Comparing methods with experiment: lattice constant a

α-Ca
- measured: 5.57 Å (α, fcc, electrolytic)
- measured: 5.58 Å
- measured: 5.56 Å (fcc, X-ray diffraction)
- measured: 5.582 Å (293 K)
- calculated, r2SCAN+rVV10: 5.547 Å
- calculated, r2SCAN: 5.567 Å
- calculated, HSE06: 5.595 Å
- calculated, LDA: 5.336 Å
- calculated, PBEsol: 5.455 Å

Ba2DyBiO6 (Fm-3m)
- measured: 8.583 Å (ordered perovskite)
- calculated, PBEsol: 8.587 Å

Tb2Mn2O7 pyrochlore
- measured: 9.972 Å
- calculated, PBE+U: 10.06 Å

ullmannite-type PdSbSe
- measured: 6.318 Å (single crystal, single-crystal X-ray diffraction)
- measured: 6.323 Å
- calculated, PBEsol: 6.312 Å
- calculated, r2SCAN: 6.389 Å

cubic FeGe
- measured: 4.7 Å (B20)
- measured: 4.689 Å (diffraction)
- measured: 4.699 Å (cubic B20, 295 K, powder X-ray diffraction)
- measured: 4.698 Å (B20, single crystal)
- calculated, r2SCAN+D3: 4.653 Å
- calculated, PBEsol: 4.596 Å
- calculated, LDA: 4.537 Å
- calculated, PBE: 4.663 Å
- calculated, r2SCAN: 4.723 Å

spinel MgRh2O4
- measured: 8.53 Å (powder)
- measured: 8.527 Å (spinel)
- measured: 8.51 Å (spinel)
- calculated, PBE: 8.622 Å
- calculated, PBEsol: 8.524 Å
- calculated, r2SCAN: 8.551 Å

Mn3InC (Pm-3m)
- measured: 3.997 Å (room-temperature powder XRD)
- calculated, PBEsol: 3.86 Å
- calculated, r2SCAN: 4.072 Å

T2-MgAl2C2
- measured: 3.368 Å
- measured: 3.377 Å (298 K, diffraction)
- measured: 3.377 Å (single crystal, single-crystal X-ray diffraction)
- calculated, PBEsol: 3.375 Å
- calculated, PBE: 3.39 Å
- calculated, r2SCAN: 3.37 Å

GdNiSb (F-43m)
- measured: 6.324 Å (powder)
- calculated, PBE: 6.409 Å
- calculated, PBEsol: 6.31 Å

L12 Fe3Pd
- measured: 3.818 Å (diffraction)
- calculated, PBEsol: 3.669 Å
- calculated, PBE: 3.729 Å

EuZn2As2 (P-3m1)
- measured: 4.209 Å (trigonal layered, single crystal, single-crystal X-ray diffraction)
- measured: 4.213 Å (trigonal, 300 K, powder XRD)
- calculated, PBEsol: 4.17 Å
- calculated, PBE: 4.252 Å

T′-Sm2CuO4 (I4/mmm)
- measured: 3.914 Å (298 K, powder XRD)
- measured: 3.909 Å (T', single crystal)
- calculated, PBEsol: 3.869 Å